Simulation summary

In the lab, unstrained Y2S3 (monoclinic, P21/m) shows a density of 3.87 g/cm³ (theoretical density). When Y2S3 (Fddd) (-2% biaxial strain parallel to (001)) is calculated with DFT-r2SCAN, the lattice constant a is 7.795 Å, the lattice constant b is 10.88 Å, the c-axis lattice parameter is 23.87 Å, the ρ is 3.597 g/cc, the average nearest-neighbor distance is 2.706 Å and the shortest bond length from Y to its first coordination sphere is 2.694 Å.

We ran DFT-HSE06 on MgCd2Zn4Te7 (R3m) (at 2 GPa) and found that its lattice constant a is 4.387 Å, its c-axis lattice parameter is 75.81 Å, its ρ is 5.535 g/cc, its average nearest-neighbor distance is 2.659 Å, its shortest bond length from Te to its first coordination sphere is 2.624 Å and its distance from tellurium to the furthest atom in its first coordination sphere is 2.788 Å.

When AgBC4N4 (P-43m) is measured, a = 5.732 Å (single crystal, single-crystal X-ray diffraction) and the density is 1.964 g/cm³ (cubic, X-ray density). When AgBC4N4 (P-43m) is calculated with DFT-HSE06, the lattice constant a is 5.783 Å, the ρ is 1.913 g/cc, the average nearest-neighbor distance is 1.306 Å, the shortest bond length from B to its first coordination sphere is 1.583 Å and the distance from boron to the furthest atom in its first coordination sphere is 1.583 Å.

When C3H6CrN2O6 (P2_1/m) (at p = 0.5 GPa) is calculated with r2SCAN+rVV10 (remark: doubtful: two programs disagree under rVV10), the lattice constant a is 7.384 Å, the shortest bond length from Cr to its first coordination sphere is 1.561 Å and the distance from chromium to the furthest atom in its first coordination sphere is 1.561 Å.

We ran DFT-PBEsol on CoPd5 (Cmmm) and found that its lattice constant a is 3.808 Å, its lattice constant b is 11.48 Å, its c-axis lattice parameter is 3.840 Å, its ρ is 11.69 g/cc and its average nearest-neighbor distance is 2.668 Å.

As measured, C18H8N4O2 (C2/m) has a = 10.591, b = 16.035, c = 3.802 Å (296 K, X-ray diffraction, on the paper's own axes). When C18H8N4O2 (C2/m) (at p = 1 GPa) is calculated with r2SCAN+D3(BJ), the lattice constant a is 10.20 Å, the lattice constant b is 15.82 Å, the c-axis lattice parameter is 3.608 Å, the ρ is 1.784 g/cc, the average nearest-neighbor distance is 1.200 Å and the shortest bond length from H to its first coordination sphere is 1.082 Å.

Experimentally, Co3N (hexagonal close-packed) has a density of 7.92 g/cm³. When Co3N (P6322) is calculated with DFT-PBEsol, the lattice constant a is 4.465 Å, the c-axis lattice parameter is 4.273 Å, the ρ is 8.587 g/cc, the average nearest-neighbor distance is 1.847 Å, the shortest bond length from Co to its first coordination sphere is 1.847 Å and the distance from cobalt to the furthest atom in its first coordination sphere is 1.847 Å.

We ran DFT-r2SCAN on Si5Ge3Sn2 (Cm) ([001] axis strained uniaxially by -0.75%) and found that its lattice constant a is 13.41 Å, its lattice constant b is 4.044 Å, its c-axis lattice parameter is 9.827 Å, its ρ is 4.253 g/cc, its average nearest-neighbor distance is 2.420 Å and its shortest bond length from Sn to its first coordination sphere is 2.583 Å.